Computed values

1. YScAlN3 (P3m1), -0.8% uniaxial strain along [1-100]: PBE calculated band gap 0.39 eV
2. monoclinic Ni<sub>3</sub>Au<sub>3</sub>Sn<sub>2</sub> intermetallic (Pm): SCAN calculated band gap 0.00 eV
3. monoclinic Ag<sub>2</sub>PbSnS<sub>4</sub> (silver lead tin sulfide) (C2/m): r2SCAN calculated band gap 0.00 eV
4. hexagonal B5 In1 N6 (P-62m): HSE06@PBE calculated band gap 4.66 eV
5. tetragonal Na<sub>2</sub>MgZnAs<sub>2</sub> (sodium magnesium zinc arsenide) (P-4m2), -2% biaxial strain in the (001) plane: HSE06@PBE calculated band gap 1.35 eV
6. trigonal In<sub>3</sub>AlGa<sub>2</sub>P<sub>6</sub> (indium aluminum gallium phosphide) (P31m): PBEsol calculated band gap 0.96 eV
7. hexagonal Ti (P6/mmm), +1.6% biaxial strain in the (11-20) plane: PBE calculated band gap 0.00 eV; vs experiment: unstrained Ti (P63/mmc): band gap 0 eV (a metal, no gap)
8. tetragonal Gd<sub>2</sub>O<sub>3</sub> (gadolinium oxide) (P-4m2): HSEsol calculated band gap 2.61 eV; vs experiment: Gd2O3 (bixbyite, Ia-3): band gap 5.3 eV
9. Hf2ZrSiO8 (I-4m2), +1.5% biaxial strain in the (001) plane, other dimensions held: r2SCAN calculated band gap 4.70 eV
10. cubic ScTiO<sub>3</sub> (scandium titanium oxide) (Pm-3m), at 4 GPa: r2SCAN calculated band gap 0.00 eV
11. orthorhombic AlTaO<sub>4</sub> (aluminum tantalum oxide) (Cmmm), +1.8% shear strain between [100] and [001]: HSE06@PBE calculated band gap 3.74 eV
12. tetragonal BaSrTi<sub>2</sub>O<sub>6</sub> (barium strontium titanium oxide) (I4mm), +2.4% biaxial strain in the (001) plane, other dimensions held: GLLB-SC calculated band gap 3.73 eV; vs experiment: BaSrTi2O6 (alloy, Pm-3m): band gap 3.46 eV (film, optical absorption edge)
13. rhombohedral ordered Sc<sub>0.6</sub>Ga<sub>0.4</sub>N (R-3m), on the lattice of Sc3In2N5: LDA calculated band gap 0.48 eV
14. cubic GaS (gallium sulfide) (Fm-3m), on the lattice of GaSe: PBE calculated band gap 0.00 eV; vs experiment: unstrained GaS (phase not stated): band gap 2.5 eV (indirect, bulk)
15. monoclinic Au<sub>2</sub>P<sub>3</sub> (gold phosphide) (C2/m), +1.5% uniaxial strain along [001]: HSE06 (remark: doubtful: so small a gap may close between the k-points) calculated band gap 0.09 eV
16. tetragonal Ge2 Sn1 (I-4m2): vdW-DF-cx calculated band gap 0.00 eV